Compound  Symmetry  Case  Method  Remark  Cell volume per atom [Å³/atom]  experimental value
orthorhombic Ni₂FeMn  #47  -  PET-OMat-S (machine-learned potential)  -  11.7  -
monoclinic CuAgAsS₃  #9  -  DFT (PBE)  -  20.8  -
hexagonal SnMgS₂  #187  -  rev-vdW-DF2  -  29.3  -
trigonal V₂ZrSSe₅  #156  -2.4% biaxial strain in the (0001) plane  PBE+D3(BJ)  -  19.6  -
L12 Ni₃Pt  #221  at 4 GPa  PET-OMat-S (machine-learned potential)  -  11.9  -
monoclinic ZnMgO₂  #8  -1% biaxial strain in the (001) plane  PET-MAD-S 1.6+D3(BJ) (machine-learned potential)  -  11.6  -
orthorhombic PbAu₄GeP₄  #38  +0.75% biaxial strain in the (010) plane  PET-OMat-S (machine-learned potential)  -  21.2  -
orthorhombic Ru₄Nb₂TaTi  #38  at 6 GPa  MACE-MPA-0 (machine-learned potential)  -  15.4  -
monoclinic Al₈In₂P₅Sb₅  #8  +3% uniaxial strain along [010]  PET-OMAD-S (machine-learned potential)  -  25.5  -
monoclinic CuVI₂F  #12  at 3 GPa  DFT (PBEsol)  -  21.0  -
orthorhombic ZnBa₂S₃  #62  -1% biaxial strain in the (001) plane  DFT (PBE)  -  27.2  unstrained ZnBa2S3 (Pnma): volume 26.74 Å³/atom (diffraction)
HfMo2N3  Cm  -  DFT (PBEsol)  -  10.4  -
LaGa3  Pm-3m  -  PET-OMat-S (machine-learned potential)  -  22.5  -
MgSn  R-3m  -  PET-OMat-S (machine-learned potential)  doubtful: it relaxed to a cell whose proportions differ from the given one's by over 8%  24.6  -
monoclinic ZnCo₇O₈  #8  -  PBE+U  -  12.2  -
tetragonal Sn₂ZrSr₃O₉  #123  -  DFT (PBEsol)  -  13.7  -
t-SnBaF₄  -  -  rev-vdW-DF2  -  17.4  -
tetragonal InAg  #123  +3% biaxial strain in the (110) plane  DFT-LDA  -  19.7  -
rhombohedral ZnGaScO₄  #160  -  PBEsol+U  -  11.2  -
tetragonal Al₂LuLaO₆  #123  at 4 GPa  PET-OMAD-S+D3(BJ) (machine-learned potential)  -  10.0  -
orthorhombic NbTa₅  #47  -  optB88-vdW  -  18.5  -
tetragonal ZrNbCN  #123  -  DFT-LDA  -  11.3  -
hexagonal Sn₃AgZr₅  #193  -  DFT (r2SCAN)  -  21.8  -
orthorhombic Zr₂HfCN₂  #71  -  PET-OMat-S (machine-learned potential)  -  12.3  -
orthorhombic In₂ScY₃N₆  #47  +2% biaxial strain in the (001) plane  DFT (PBEsol)  -  13.7  -
cubic HfCaO₃  -  -  rSCAN  -  13.6  -
orthorhombic Mo₃ZrN₄  #65  -  r²SCAN+SOC  -  10.5  -
trigonal Sn₅Si₃  #156  -0.75% biaxial strain in the (0001) plane  PW91  -  30.1  -
hexagonal close-packed Ru  -  +2.25% biaxial strain in the (0001) plane  EAM (force field)  -  14.2  unstrained Ru (P63/mmc): volume 13.57 Å³/atom (diffraction)
YB6  Pm-3m  -  r²SCAN+rVV10  -  9.7  -
CoSnH3  Cmcm  +3% uniaxial strain along [001]  PBE+D3(BJ)  -  10.2  -
CuPt-ordered Ga₂PAs  -  +3% uniaxial strain along [0001]  MACE-MPA-0 (machine-learned potential)  -  22.6  -